Computed values

With hybrid DFT (HSE06), we obtain for orthorhombic Au1 In1 Ni1 Pd1 (No. 47) (-2% biaxial strain in the (001) plane) a mean atomic volume of 15 A^3/atom.
Calculations on monoclinic Cd1 Mg5 Te6 (No. 6) with hybrid DFT (HSE06) yield a highest phonon frequency at q = 0 for the cell used in the calculation of 275.1 cm^-1 and an enthalpy of mixing ΔH_mix from the R3m end members MgTe and CdTe of 0.527 meV atom⁻¹.
Calculations on rhombohedral Ag3 Cu2 Sr1 (No. 160) with PBEsol+D3(BJ) yield a calculated energy band gap of 0.0 eV.
Calculations on tetragonal O4 Sn1 Ti1 (No. 119) with DFT (r2SCAN) yield a highest phonon frequency at q = 0 for the cell used in the calculation of 816.0 cm^-1 and an enthalpy of mixing ΔH_mix from the I41/amd end members TiO2 and SnO2 of 38.64 meV atom⁻¹.
Calculations on InGaBSb3 (Imm2) with DFT (LDA) yield a mean density of states in a window of roughly ±0.2 eV centred on E_F of 0.081 states/eV per atom.
With DFT-PBEsol, we obtain for rhombohedral Ge1 Ni2 Si1 Ti2 (No. 160) an E_f of -0.8 eV atom⁻¹.
With optB88-vdW, we obtain for HfCu3S4 (P-43m) (remark: doubtful: it includes the strain energy of another functional's geometry) an E_f of -0.7 eV atom⁻¹.
With optPBE-vdW, we obtain for CrPtPdCu (F222) a mean density of states in a window of roughly ±0.4 eV centred on E_F of 0.809 states/eV per atom, an electron spin polarization in an energy window around E_F of 52.68 % and a maximum atom-resolved spin moment of 2.697 μ_B.
With hybrid DFT (HSE06), we obtain for trigonal Hg1 S2 Zn1 (No. 156) a calculated E_g^dir of 1.533 eV.
Calculations on tetragonal Cu5 Ta1 (No. 123) with PET-MAD-S 1.6 (machine-learned potential) (remark: doubtful: it relaxed to a cell whose proportions differ from the given one's by over 8%) yield a wavenumber of the lowest-lying optical phonon at the Brillouin zone centre (negative if imaginary) of 93.93 cm^-1.
With DFT-PBEsol, we obtain for cubic Co4 Ir1 Nb1 (No. 216) an elastic tensor component C44 of 110.3 GPa, a maximum atom-resolved spin moment of 1.374 μ_B, a Poisson's ratio from the Hill-averaged bulk and shear moduli of 0.309, a v_L (polycrystal) of 5.713 km/s, a polycrystalline transverse sound velocity of 3.004 km/s and a Θ_D (elastic) of 437.4 K.
With N12-SX, we obtain for half-Heusler TiPtGe (-3% biaxial strain in the (110) plane) a calculated energy band gap of 1.6 eV.
Calculations on rhombohedral Bi1 Cs1 S2 (No. 160) with optB88-vdW yield a mean atomic volume of 31 A^3/atom.
With DFT-PBEsol, we obtain for rhombohedral Hg1 O6 Si2 Zn1 (No. 146) an E_f of -1.8 eV atom⁻¹.
With DFT-PBEsol, we obtain for tetragonal Be1 Cd3 Te4 (No. 121) an incompressibility of 46 GPa.
Calculations on trigonal Al1 As1 In1 Sb1 (No. 156) with r2SCAN+SOC (remark: doubtful: it includes the strain energy of another functional's geometry) yield an E_f of -0.3 eV atom⁻¹.
With r2SCAN+rVV10, we obtain for monoclinic Cd3 Hg3 S2 Se2 Te2 (No. 8) an E_f of -0.4 eV atom⁻¹.
Calculations on orthorhombic As1 Mg2 Ni4 P3 (No. 38) with PBEsol+DMFT yield a maximum long-time d-shell magnetic moment in the paramagnetic phase of 0.046 μ_B, a highest instantaneous on-site magnetic moment of the d electrons of 0.954 μ_B and a mass enhancement factor of 1.175.
Calculations on CdZn4S4Se (Imm2) with DFT-PBEsol yield a CBM effective mass of 0.14 m_0.
With DFT (LDA), we obtain for cubic Ba1 O6 Sr1 Ta1 Tl1 (No. 216) (remark: doubtful) a directionally averaged hole effective mass (harmonic mean) of 0.617 m_0.
Calculations on triclinic Ag2 Cd2 K2 S1 Se3 (No. 1) with DFT (r2SCAN) (remark: doubtful: the cell and its end members may not have kept one structure) yield an enthalpy of mixing ΔH_mix from the P2/c end members KAgCdSe2 and KAgCdS2 of 1.081 meV atom⁻¹.
With DFT-PBEsol, we obtain for L11 silver antimony telluride a mean atomic volume of 27 A^3/atom. Experimentally, AgSbTe2 (P4/mmm) has a volume of 27.91 Å³/atom (293 K, diffraction).
Calculations on Mg5CdTeS2Se3 (Pmm2) with DFT (r2SCAN) yield an E_f of -1.3 eV atom⁻¹.
With DFT-PBEsol, we obtain for rhombohedral In1 P1 S1 Zn1 (No. 160) (remark: doubtful) a ⟨ε_∞⟩ of 8.501, an orientation-averaged phonon thermal conductivity at 300 K of 16.48 W m-1 K-1, a phonon thermal conductivity perpendicular to the c-axis at 300 K of 15.30 W m-1 K-1, a c-axis lattice thermal conductivity at 300 K of 18.84 W m-1 K-1, a mean κ_lat of the monoisotopic crystal at T = 300 K of 16.75 W m-1 K-1 and a n_∞ (orientational average) of 2.916.
Calculations on rhombohedral Ca1 S2 Sr1 (No. 166) with DFT (r2SCAN) yield a directionally averaged hole effective mass (harmonic mean) of 0.542 m_0.
Calculations on cubic Ir1 Li1 Pb1 Zr1 (No. 216) with TM yield a directionally averaged hole effective mass (harmonic mean) of 0.629 m_0.
Calculations on NiAlF6 (C2/m) (on the lattice of PtAlF6) with rVV10 yield a wavenumber of the lowest-lying optical phonon at the Brillouin zone centre (negative if imaginary) of 133.6 cm^-1.
With hybrid DFT (HSE06), we obtain for Sc4Ti2MgZnN2 (I4/mmm) (remark: doubtful: the cell and its end members may not have kept one structure) an enthalpy of mixing ΔH_mix from the P4/mmm end members Sc2TiZnN and Sc2TiMgN of 9.503 meV atom⁻¹.
Calculations on rhombohedral S1 Se1 Sn4 Te2 (No. 166) with PBEsol+SOC (remark: doubtful: it includes the strain energy of another functional's geometry) yield an E_f of -0.4 eV atom⁻¹.
With hybrid DFT (HSE06), we obtain for rhombohedral Br6 Ca1 Cd1 In1 Na1 (No. 146) a calculated E_g^dir of 3.581 eV.
Calculations on TaW2C2 (C2/m) with DFT (r2SCAN) yield a mean density of states in a window of roughly ±0.4 eV centred on E_F of 0.380 states/eV per atom and a highest phonon frequency at q = 0 for the cell used in the calculation of 691.1 cm^-1.
With r2SCAN+D3(BJ)-ATM, we obtain for rhombohedral Ga6 Si5 (No. 167) a mean atomic volume of 19 A^3/atom.